Computed values

Measurements on Y2O3 (Ia-3) find a volume of 14.87 Å³/atom (diffraction).
Task: estimate the r2SCAN result for rhombohedral yttria in R3̄c.
Answer: atomic volume 15 Å^3/atom

Task: estimate the r²SCAN+U result for the (011̄) surface of triclinic Ba₈Ca₇HgMo₈F₅₆ in P1 (remark: may be polar).
Answer: surface energy σ 0.5 J/m2

Q: What does r2SCAN give for orthorhombic Nb₂PdIn in Pmma?
A: The calculated bandgap is 0.0 eV.

Q: What does r²SCAN+rVV10 give for monoclinic CuC₆O₄N₆H₄ in P2₁/c (remark: the magnetic order is undecided)?
A: The magnetization M is 0.0 Bohr magnetons per atom.

Q: What does r²SCAN+rVV10 give for trigonal MgGeTeO₆ in P3̄1c?
A: The heat of formation is -1.9 eV atom⁻¹.

Q: What does r²SCAN, harmonic give for monoclinic Al₂Si₂O₇ in C2/c?
A: The lowest Γ-point optical phonon frequency (r2SCAN, negative if imaginary) is 130 cm⁻¹, the highest zone-centre mode frequency from r²SCAN, neglecting LO–TO splitting is 1130 cm⁻¹, the r2SCAN frequency of the softest cell-doubling mode (imaginary shown as negative) is 97 cm⁻¹, the frequency of the most unstable phonon mode from r2SCAN (negative, or 0 if all modes are stable) is 0 cm⁻¹, the phonon cutoff frequency from r2SCAN is 1182 cm⁻¹ and the r²SCAN mean phonon frequency is 539 cm⁻¹.

Task: estimate the HSE06 result for inverse trirutile Mn₂TeO₆ in P4₂/mnm.
Answer: magnetization M 0.0 Bohr magnetons per atom

Task: estimate the r²SCAN+rVV10 result for monoclinic CaSb₂O₄ in C2/m.
Answer: atomic volume 16 Å^3/atom

Q: What does r2SCAN give for the (101̄1) surface of hexagonal Er₂FeIr₃ in P6₃/mmc?
A: The surface energy σ is 2.0 J/m2.

Task: estimate the band alignment in G0W0 (on r²SCAN's bands) result for the (0001) surface of trigonal CdI in P3̄m1.
Answer: quasiparticle ionisation energy (IE) from G_0W_0 6.75 eV, EA (G0W0) 3.84 eV, G0W0 driving force for photocatalytic hydrogen evolution at pH 7 0.19 eV, depth of the G₀W₀ valence band maximum below the water oxidation level at pH 7 1.49 eV and lower of the G0W0 driving forces for HER and OER on the most stable facet at pH 7 0.19 eV

Q: What does r2SCAN give for trigonal Mg₂ZrIr₃ in P3̄m1?
A: The B_0 is 179 GPa.

Task: estimate the r2SCAN result for the (101̄3) surface of hexagonal Ta₂V₃Os in P6₃/mmc.
Answer: surface energy σ 3.2 J/m2

Task: estimate the r²SCAN+rVV10 result for Al5Se8 in F-43m.
Answer: shear modulus 15 GPa and Young's modulus 41 GPa

Q: What does r²SCAN+rVV10 give for Ag2HgGeTe2Se2 in C2?
A: The shear modulus is 13 GPa and the Young's modulus is 33 GPa.

Q: What does r2SCAN give for tetragonal Cu₄Zn in I4/m?
A: The magnetization M is 0.0 Bohr magnetons per atom.

Experimentally, CdP2 (P43212) has a band gap of 2.02 eV (single crystal, 293 K). Experimentally, CdP2 (phase not stated) has a band gap of 2.02 eV.
Task: estimate the HSE06 result for orthorhombic cadmium diphosphide in Pna2₁.
Answer: calculated direct band gap 2.42 eV and calculated fundamental gap including spin–orbit effects 2.11 eV

Task: estimate the PBEsol result for cubic Ti₃GaC in Pm3̄m.
Answer: B_0 166 GPa

Q: What does r2SCAN give for hexagonal Co₃Si in P6₃/mmc (no spin)?
A: The mass density is 8.40 g/cm³, the E_coh per atom is 4.79 eV atom⁻¹ and the N(E_F) is 0.964 per eV per atom.

Task: estimate the r²SCAN+rVV10 result for monoclinic Li₄Ba₃Si₈ in C2/m.
Answer: heat of formation -0.4 eV atom⁻¹

Task: estimate the HSE06 result for tetragonal FeTiSbO₆ in P4₂nm.
Answer: highest magnetic moment on any atom 4.08 μ_B, saturation magnetic polarisation J_s 0.00 T and E(lowest non-FM order) − E(FM) -8 meV per magnetic atom

Q: What does RPBE give for Rh6CuGa5 in Cmmm?
A: The RPBE ΔE_ads(*O) is 0.993 eV, the DFT-RPBE OOH adsorption energy is 3.74 eV and the RPBE adsorption energy of O relative to that of OOH is -2.75 eV.

Task: estimate the r²SCAN+rVV10, against HSE06's band edges result for the point defect Nᵢ in tetragonal Rb₂US₄ in I4/mmm.
Answer: depth of the donor charge transition level from the CBM 0.89 eV, acceptor ionization energy ΔE_A from the valence band edge 0.76 eV and depth of the defect's deepest level from the nearer band edge 0.61 eV

Q: What does r2SCAN give for the (001) surface of monoclinic Pd₁₃Al₂ in C2/m?
A: The electron work function is 5.0 eV.

Task: estimate the r²SCAN+rVV10 result for the (001) surface of tetragonal MgCdSn₂P₄ in I4̄ (remark: may be polar).
Answer: surface energy σ 1.0 J/m2

Q: What does r2SCAN give for monoclinic aluminum niobate?
A: The mass density is 4.33 g/cm³, the energy relative to the most stable decomposition products is -27 meV/atom and the E_coh per atom is 6.66 eV atom⁻¹.

Measurements on FeNi3 (Pm-3m) find an ordered moment of 3.1 μB (single crystal, for Fe, 300 K, atomically ordered, neutron scattering) and a saturation magnetisation of 1.21 T (aged for maximum atomic ordering, approximate value).
Q: What does r2SCAN give for L12 FeNi₃ in Pm3̄m?
A: The highest magnetic moment on any atom is 3.19 μ_B, the saturation magnetic polarisation J_s is 1.43 T, the magnitude of the spin polarization at the Fermi level is 58 % and the E(lowest non-FM order) − E(FM) is 101 meV per magnetic atom.

Task: estimate the r²SCAN+rVV10 result for triclinic barium zinc pyrophosphate in P1̄.
Answer: mass density 4.44 g/cm³, energy relative to the most stable decomposition products -29 meV/atom and E_coh per atom 5.49 eV atom⁻¹

Q: What does r²SCAN+rVV10 give for half-Heusler ScPtBi?
A: The atomic volume is 23 Å^3/atom.

Task: estimate the r²SCAN+rVV10 result for triclinic Gd₃CuO₆ in P1̄.
Answer: shear modulus 59 GPa and Young's modulus 154 GPa

Task: estimate the r2SCAN result for orthorhombic MnIr₃Al₄ in Pmmm.
Answer: mean formation energy of a set of vacancies 0.56 eV

Task: estimate the r2SCAN result for KInTe2 in I4/mcm (elements: metals).
Answer: energy cost of the most favourable interchange of two atoms of different species 2.73 eV

Task: estimate the HSE06 result for stannite Cu₂BeSnSe₄ in I4̄2m.
Answer: calculated bandgap 0.6 eV